AM05 run on Ca3SiO5 (space group P-43m) finished: hole effective mass (harmonic mean over directions) = 2.295 m_0
hybrid DFT (HSE06) run on LaYO3 (space group P-6m2) finished: theoretical lowest direct bandgap = 3.511 eV
HSE06+D3 run on HfW2O8 (space group P-3m1) finished: atomic volume = 16.6 Å³/atom
WC run on LiZrPdGa (space group F-43m) finished: theoretical E_gap = 0.86 eV
HSEsol run on Sr2AgMg (space group Amm2) finished: atomic volume = 34.9 Å³/atom
DFT (r2SCAN) run on Pd4S (space group P-421c), uniaxial strain ε = +2.4% along [100] finished: c-axis length = 5.556 angstrom, ρ = 10.13 g/cm3, nearest-neighbor distance averaged over all atoms = 2.360 angstrom, shortest S–neighbor distance in the first coordination shell = 2.348 angstrom, first-shell S bond distance (max.) = 2.496 angstrom, average transverse strain = -0.826 %; vs lab value: unstrained Pd4S (P-421c): density 10.27 g/cm³ (single crystal, 298 K); unstrained Pd4S (tetragonal, Pd4Se type, P-421c): a = 5.115, c = 5.59 Å
DFT-PBEsol run on double perovskite Ba2HoSbO6, biaxially strained by -4.5% in the (001) plane (remark: not the ground state) finished: maximum spin magnetic moment on a single atom = 3.843 μ_B, mean in-plane normal stress in the tension-positive convention = -18.80 GPa
r²SCAN+D3(BJ) run on Ga2Al2Te5Se (space group Cm) (remark: without LO-TO splitting) finished: highest phonon wavenumber at q = 0 (without LO–TO splitting) = 298 1/cm
hybrid DFT (HSE06) run on CoGa2Se4 (space group I-42m), biaxially strained by +0.75% in the (001) plane finished: net magnetization = 0.00 μ_B/atom
mTASK run on AgInGa4Te4Se4 (space group P-42m) (remark: doubtful) finished: CBM effective mass = 0.20 m_0
DFT (r2SCAN) run on BaSr2S3 (space group Immm) finished: static εr = 11.8
hybrid DFT (HSE06) run on scheelite-type CaWO4, at 6 GPa (remark: without LO-TO splitting) finished: highest phonon wavenumber at q = 0 (without LO–TO splitting) = 963 1/cm; vs lab value: CaWO4 (I41/a) at ambient pressure: highest zone-centre phonon 910 cm⁻¹ (spontaneous Raman)
hybrid DFT (HSE06) run on Ba2InO3Br (space group P4/nmm), biaxially strained by -2% in the (001) plane finished: theoretical lowest direct bandgap = 4.018 eV
GFN1-xTB (tight binding) run on GaAl5SbAs5 (space group P3m1), biaxially strained by -4.5% in the (0001) plane, cell otherwise fixed (remark: without LO-TO splitting) finished: highest phonon wavenumber at q = 0 (without LO–TO splitting) = 471 1/cm
DFT (r2SCAN) run on FeSi-type PdGa finished: density of electronic states g(E) within roughly 0.2 eV on either side of the Fermi level = 0.260 states/eV per atom
DFT (r2SCAN) run on CdAl4P4Te (space group R3m) (remark: without LO-TO splitting) finished: highest phonon wavenumber at q = 0 (without LO–TO splitting) = 453 1/cm
DFT-PBEsol run on ordered In0.75Al0.25As (space group I-42m) (remark: without LO-TO splitting) finished: highest phonon wavenumber at q = 0 (without LO–TO splitting) = 337 1/cm
hybrid DFT (HSE06) run on Hf2Ge (space group I4/mcm), biaxially strained by -2% in the (001) plane finished: atomic volume = 18.9 Å³/atom
evGW0@r²SCAN run on CsNa2CuS2 (space group I4/mmm) finished: theoretical E_gap = 3.98 eV
MACE-MPA-0 (machine-learned potential) run on NaBiOTe (space group P4/nmm) (remark: without LO-TO splitting) finished: highest phonon wavenumber at q = 0 (without LO–TO splitting) = 397 1/cm
r²SCAN-L run on CdPb2HgSTe3 (space group Pm) finished: atomic volume = 37.3 Å³/atom
DFT (r2SCAN) run on Hf4N4SO (space group Cmmm) (remark: doubtful) finished: hole effective mass (harmonic mean over directions) = 0.618 m_0
MS-B86bl run on V2Co (space group I4/mcm) finished: atomic volume = 12.5 Å³/atom
DFT-PBEsol run on TaMo2C3 (space group P-6m2) finished: 300 K lattice-scattering resistivity in the basal plane = 19.17 micro-ohm cm, phonon resistivity ρph parallel to c at T = 300 K = 50.93 micro-ohm cm, electron-phonon coupling parameter = 0.450, average distance an electron travels between collisions at 300 K = 8.252 nm
vdW-DF-cx run on CdZn3S3Se (space group R3m), +3% [0001]/[11-20] shear strain finished: strain energy per atom = 1.158 meV per atom, shear stress σs = 0.581 GPa
AM05 run on Ba2NiCu (space group Amm2) finished: ΔHf = 0.09 eV per atom
hybrid DFT (HSE06) run on NbV2Rh3 (space group P4/mmm) finished: theoretical E_gap = 0.00 eV
PBE0 run on Fr2NaScBr2Cl4 (space group I4/mmm) finished: theoretical E_gap = 5.80 eV
PET-OMat-S (machine-learned potential) run on Hf2Zr3In (space group P4/mmm) finished: ΔHf = -0.09 eV per atom
DFT-PBEsol run on CaMgTl2Cl6 (space group R-3) finished: theoretical E_gap = 4.21 eV
hybrid DFT (HSE06) run on D03 Fe3Ga (space group Fm-3m), at 2 GPa finished: density of electronic states g(E) within roughly 0.2 eV on either side of the Fermi level = 0.372 states/eV per atom, spin polarisation in the vicinity of the Fermi level = -41.63 %, maximum spin magnetic moment on a single atom = 3.193 μ_B; vs lab value: Fe3Ga (Fm-3m) at ambient pressure: ordered moment 2.5 μB (for Fe)
r²SCAN+SOC run on CVMo (space group P2/m) finished: density of electronic states g(E) within roughly 0.4 eV on either side of the Fermi level = 0.497 states/eV per atom, alloy formation enthalpy from the P-3m1 parent compounds CV2 and CMo2 = -23.79 meV per atom